crystal & space group & theory & result & observed \\
\hline
GaZrRh2 & I4/mmm & r²SCAN & Rh-4d N(E_F) per eV per Rh atom 0.21; Zr-4d N(E_F) per eV per Zr atom 0.28; Ga-4s N(E_F) per eV per Ga atom 0.015; Ga-4p N(E_F) per eV per Ga atom 0.22 & - \\
BiGa5In5 & P-6m2 & r²SCAN & volume 24.1 Å3/atom & - \\
GdNb2O6 & P-1 & r²SCAN & number of 5d electrons per gadolinium atom in filled states 1.1; occupied Gd 5d band centre relative to the VBM -6.08 eV; number of 4f electrons per gadolinium atom in filled states 7.1; occupied Gd 4f band centre relative to the VBM -5.67 eV; number of 4d electrons per niobium atom in filled states 2.7; occupied Nb 4d band centre relative to the VBM -6.37 eV & - \\
CsNdP4O12 (cesium neodymium tetraphosphate) & P2_1 & r²SCAN & volume 16.0 Å3/atom & CsNdP4O12 (P21/c): volume 14.13 Å³/atom (diffraction) \\
Al2Cu3Sc & P6_3/mmc & r²SCAN & elastic modulus c11 221 GPa; elastic modulus c12 96.9 GPa; elastic modulus c13 60.1 GPa; elastic modulus c33 192 GPa; elastic modulus c44 71.7 GPa & - \\
K2BaCaCl6 & P21/c & r2SCAN+rVV10 & Ba NQCC (absolute value) 10.1 MHz; highest zero-field quadrupole resonance frequency of the Ba nuclei 5.40 MHz; main component V_zz of the EFG tensor at Ca 0.49 ×10²¹ V/m²; asymmetry parameter η of the Ca EFG tensor 0.84; Ca NQCC (absolute value) 0.486 MHz; highest zero-field quadrupole resonance frequency of the Ca nuclei 0.096 MHz & - \\
RaYCuSe3 & Cmcm & r2SCAN+rVV10 & electron effective mass along [100] 0.34 mₑ; electron m* (∥ b) 0.71 mₑ; electron mass parallel to the c-axis 0.87 mₑ & - \\
VHfSrO5 & C2/c & r2SCAN+U & calculated direct gap E_g^dir 0.88 eV; calculated band gap including spin-orbit coupling 0.81 eV & - \\
SnNi4La2P3 & P-4m2 & r²SCAN & plasma frequency 3.62 eV; square root of the mean-square Fermi velocity 3.75 ×10⁵ m/s; resistivity–mean free path product (ρλ) 15.2 ×10⁻¹⁶ Ω m²; lowest plasma frequency ω_p 2.62 eV; largest principal value of ω_p 4.03 eV; ρ × λ (best axis) 12.4 ×10⁻¹⁶ Ω m² & - \\
BTe & R-3m & r2SCAN+rVV10 & bulk modulus 41 GPa & - \\
Na2ScF5 & Cmcm & r²SCAN & main component V_zz of the EFG tensor at Na 0.57 ×10²¹ V/m²; asymmetry parameter η of the Na EFG tensor 0.37; Na NQCC (absolute value) 1.43 MHz; highest zero-field quadrupole resonance frequency of the Na nuclei 0.733 MHz; main component V_zz of the EFG tensor at Sc 3.81 ×10²¹ V/m²; asymmetry parameter η of the Sc EFG tensor 0.64 & - \\
Sn4(PO4)3 & R3c & r²SCAN & N(E_F) 0.37 per eV per atom & - \\
SrNi2Zn2 & I4/mmm & r²SCAN & volume-specific absorption cross-section σ_abs/V of a small sphere in H₂O (400–700 nm) 17 μm²/μm³; volume-specific absorption cross-section σ_abs/V of a small sphere in H₂O (700–1350 nm) 4.9 μm²/μm³ & - \\
Zn2EuSi2 & I4/mmm & r²SCAN & number of 5d electrons per europium atom in filled states 2.1; E_F-referenced center of mass of the occupied Eu 5d partial DOS -4.12 eV; number of 4f electrons per europium atom in filled states 6.9; E_F-referenced center of mass of the occupied Eu 4f partial DOS -0.62 eV; number of 3d electrons per zinc atom in filled states 9.9; E_F-referenced center of mass of the occupied Zn 3d partial DOS -8.24 eV & - \\
CsNpO5C & P6_3/mmc & r²SCAN & volume 17.3 Å3/atom & - \\
Sc3Y & P-6m2 & r²SCAN & volume 27.1 Å3/atom & - \\